DFT results

AlGa$_{6}$N$_{7}$ (R3m) by DFT-PBEsol (remark: without LO-TO splitting) → ω$_{max}$(Γ) 781 cm-1
Rh$_{3}$V$_{2}$ (Immm), P = 8 GPa by DFT (r2SCAN) (remark: without LO-TO splitting) → ω$_{max}$(Γ) 283 cm-1
Be$_{2}$Cd$_{2}$SSe$_{3}$ (Cm), in the unit cell of Be$_{2}$Zn$_{2}$Se$_{3}$S by DFT (r2SCAN) (remark: without LO-TO splitting) → ω$_{max}$(Γ) 585 cm-1
D022 Pd$_{3}$V, biaxially strained by +1% in the (001) plane by DFT-PBEsol (remark: without LO-TO splitting) → ω$_{max}$(Γ) 219 cm-1
Cu2ZnSiS4 (Pc), +2% uniaxial strain along [100] by DFT (r2SCAN) (remark: without LO-TO splitting) → ω$_{max}$(Γ) 504 cm-1
zinc aluminate spinel (Fd$\bar{3}$m), [110] axis strained uniaxially by -2.25% by DFT-PBEsol (remark: without LO-TO splitting) → ω$_{max}$(Γ) 761 cm-1 [measured: unstrained ZnAl2O4 (Fd-3m): highest zone-centre phonon 758 cm⁻¹ (single crystal, Raman)]
CuLi$_{3}$ (Pmm2) by hybrid DFT (HSE06) (remark: without LO-TO splitting) → ω$_{max}$(Γ) 423 cm-1
AuLaSe$_{2}$ (Pnnm) by DFT-PBEsol (remark: without LO-TO splitting) → ω$_{max}$(Γ) 226 cm-1
Ca$_{4}$O$_{9}$Ta$_{2}$ (P6$_{3}$/m) by DFT (r2SCAN) (remark: without LO-TO splitting) → ω$_{max}$(Γ) 822 cm-1
MgS$_{3}$Zn$_{2}$ (P3m1) by DFT (r2SCAN) (remark: without LO-TO splitting) → ω$_{max}$(Γ) 405 cm-1
elemental bismuth-I by DFT (r2SCAN) (remark: without LO-TO splitting) → ω$_{max}$(Γ) 114 cm-1 [measured: highest zone-centre phonon 90 cm⁻¹ (rhombohedral, single crystal, 300 K, Raman scattering)]
BiSbTe$_{5}$ (Cm), [010] axis strained uniaxially by -2% by r2SCAN+D3(BJ) (remark: without LO-TO splitting) → ω$_{max}$(Γ) 181 cm-1
CsGaS$_{2}$ (C2), in the unit cell of CsGaSe$_{2}$ by DFT (r2SCAN) (remark: without LO-TO splitting) → ω$_{max}$(Γ) 377 cm-1
Cd4Zn3S6Se (R3m), at 3 GPa by DFT-PBEsol (remark: without LO-TO splitting) → ω$_{max}$(Γ) 350 cm-1
NbNi (P4/mmm) by DFT (LDA) (remark: without LO-TO splitting) → ω$_{max}$(Γ) 245 cm-1
Ni2In2Sb (P-3m1) by MACE-MPA-0 (machine-learned potential) (remark: without LO-TO splitting) → ω$_{max}$(Γ) 183 cm-1
Mo$_{3}$TaTi$_{2}$ (Cmmm) by PET-OMAD-S (machine-learned potential) (remark: without LO-TO splitting) → ω$_{max}$(Γ) 270 cm-1
Cu$_{2}$HgSeSiTe$_{3}$ (Cm), [100] axis strained uniaxially by -1.2% by DFT (r2SCAN) (remark: without LO-TO splitting) → ω$_{max}$(Γ) 372 cm-1
Ge$_{4}$N$_{8}$SiZr (R3m) by DFT-PBEsol (remark: without LO-TO splitting) → ω$_{max}$(Γ) 875 cm-1
β-tungsten monoboride by DFT (r2SCAN) (remark: without LO-TO splitting) → ω$_{max}$(Γ) 671 cm-1
GaSc$_{3}$ (Pm$\bar{3}$m) by DFT-PBEsol (remark: without LO-TO splitting) → ω$_{max}$(Γ) 262 cm-1
vacancy-ordered double perovskite rubidium hexachlorostannate(IV) (Fm$\bar{3}$m), [001] axis strained uniaxially by -2% by r2SCAN+D3(BJ) (remark: without LO-TO splitting) → ω$_{max}$(Γ) 316 cm-1 [measured: unstrained Rb2SnCl6 (Fm-3m): highest zone-centre phonon 318.2 cm⁻¹ (single crystal, 295 K, Raman)]
C$_{2}$NbW (Pmm2) by DFT-PBEsol (remark: without LO-TO splitting) → ω$_{max}$(Γ) 647 cm-1
TaNiAl (Imma) by HSEsol (remark: without LO-TO splitting) → ω$_{max}$(Γ) 537 cm-1